Simulation summary

MgBH$_5$ [C2/c, monoclinic] was studied in r2SCAN meta-GGA, where its V/N equals 8.7 A^3/atom.
MgHg$_2$S$_2$Se [Cmc2$_1$, orthorhombic] was studied in HSE06 hybrid DFT, where its V/N equals 26.0 A^3/atom.
RhCo$_2$Pt$_2$ [C2/m, monoclinic] was studied in MACE-MPA-0 (machine-learned potential), where its V/N equals 13.8 A^3/atom.
NbRu$_2$Ni [P4/mmm, tetragonal] (-1.2% (100) biaxial strain) was studied in DFT (PBEsol), where its V/N equals 13.3 A^3/atom.
V$_2$Ni$_3$Zn [P4/mmm, tetragonal] was studied in DFT (PBEsol), where its V/N equals 11.5 A^3/atom.
Mn$_2$CuGa [P4/mmm, tetragonal] was studied in TM, where its V/N equals 12.5 A^3/atom.
BeCd$_3$TeSe$_3$ [R3m, rhombohedral] was studied in DFT-LDA, where its V/N equals 25.3 A^3/atom.
Within CHGNet 0.3.0 (machine-learned potential), PbFCl-type NdSF is found to have a V/N of 18.2 A^3/atom. Experiment gives it a volume of 17.76 Å³/atom (diffraction).
Within r2SCAN+D3(BJ), C13H16Ru [P-1] (at 6 GPa) is found to have a V/N of 6.7 A^3/atom. In experiments on C13H16Ru (P-1) at ambient pressure, the volume is 8.54 Å³/atom (100 K, diffraction).
NaHg$_2$GaS$_4$ [I$\bar{4}$2m, tetragonal] (+1.5% (001) biaxial strain) was studied in MACE-MPA-0+D3(BJ) (machine-learned potential), where its V/N equals 24.1 A^3/atom.
Within MACE-MPA-0 (machine-learned potential), TiTaMo$_5$ [Fmm2, orthorhombic] is found to have a V/N of 16.1 A^3/atom.
Within rigid-ion Morse (force field), cubic nickel oxide (+1.6% (001) biaxial strain) (remark: not the ground state) is found to have a V/N of 9.4 A^3/atom. In the lab, unstrained NiO (Fm-3m) shows a volume of 9.08 Å³/atom (diffraction).
Cu2InGaO4 [R-3m] was studied in DFT (PBEsol), where its V/N equals 12.3 A^3/atom.
Within HSE06 hybrid DFT, LiFeBr$_2$I$_2$ [C2, monoclinic] (+1.5% (001) biaxial strain) is found to have a V/N of 40.2 A^3/atom.
Within r2SCAN meta-GGA, V$_7$Cu [I4/mmm, tetragonal] is found to have a V/N of 13.0 A^3/atom.
Within DFT (PBEsol), TaCr$_2$InB$_4$ [Pmmm, orthorhombic] is found to have a V/N of 10.1 A^3/atom.